HgCN2 (P21/c)
functional: r2SCAN+rVV10
average volume per atom: 15 Å³ per atom
experiment: volume = 15.25 Å³/atom (diffraction)

Ag1 Br4 Li1 Zn1 (I-4, #82)
functional: LDA
average volume per atom: 25 Å³ per atom

Cu2PSe4 (I-42m)
functional: r2SCAN+rVV10+SOC
average volume per atom: 22 Å³ per atom

SrCaMg4P2As2 (Cm)
functional: PET-MAD-S 1.6 (machine-learned potential)
average volume per atom: 23 Å³ per atom

Au1 Ca1 P2 Pd1 (I-4m2, #119)
functional: GGA-PBEsol
average volume per atom: 17 Å³ per atom

As1 Ga1 Ni6 (P4/mmm, #123)
functional: GGA-PBEsol
average volume per atom: 11 Å³ per atom

Br4 Cs1 H2 Rb1 (I422, #97)
functional: r2SCAN0+SOC
average volume per atom: 33 Å³ per atom

As4 Hf1 Rh4 Ti3 (P-43m, #215)
functional: HSE
average volume per atom: 17 Å³ per atom

cubic Laves phase LaRh2
functional: r2SCAN+rVV10
average volume per atom: 18 Å³ per atom
experiment: volume = 18.49 Å³/atom (diffraction)

S1 Sr3 Te2 (I4/mmm, #139)
functional: PBEsol+D3(BJ)
average volume per atom: 32 Å³ per atom

K2SiGeH6 (Pm)
functional: SCAN+rVV10
average volume per atom: 16 Å³ per atom

Ba2 Sb1 (I4/mmm, #139), [110] axis strained uniaxially by -1%
functional: r²SCAN
average volume per atom: 43 Å³ per atom

Br4 I2 K2 Te1 (I4/m, #87)
functional: HISS
average volume per atom: 38 Å³ per atom

InP (indium(III) phosphide) (P4_2/mnm, #136)
functional: LDA
average volume per atom: 26 Å³ per atom
experiment: InP (F-43m): volume = 25.27 Å³/atom (diffraction)

As3 S1 Sc4 (Cmmm, #65), under biaxial strain of +2% in the (001) plane
functional: PET-MAD-S 1.6 (machine-learned potential)
average volume per atom: 20 Å³ per atom

TiRh2Ga (I4/mmm)
functional: HSE
average volume per atom: 14 Å³ per atom

Cl4 Ga3 O4 Tl1 (Fmm2, #42)
functional: SCAN+rVV10
average volume per atom: 17 Å³ per atom

MgLiCuSnS4 (I-4)
functional: GGA-PBEsol
average volume per atom: 21 Å³ per atom

Si4 Ta1 Zr5 (P4/m, #83)
functional: vdW-DF3-opt1
average volume per atom: 18 Å³ per atom

ScPt2Si2 (C2/m)
functional: r2SCAN+SOC
average volume per atom: 16 Å³ per atom

Y5SbP4 (Immm)
functional: SevenNet-0 (machine-learned potential)
average volume per atom: 24 Å³ per atom

Ca4Si2Se7S (Pm), +0.8% biaxial strain in the (100) plane
functional: r²SCAN
average volume per atom: 26 Å³ per atom

Al3 Ta2 (P4/m, #83)
functional: r²SCAN
average volume per atom: 16 Å³ per atom

S1 Se1 W1 (Cm, #8)
functional: PET-MAD-S 1.6+D3(BJ) (machine-learned potential)
average volume per atom: 19 Å³ per atom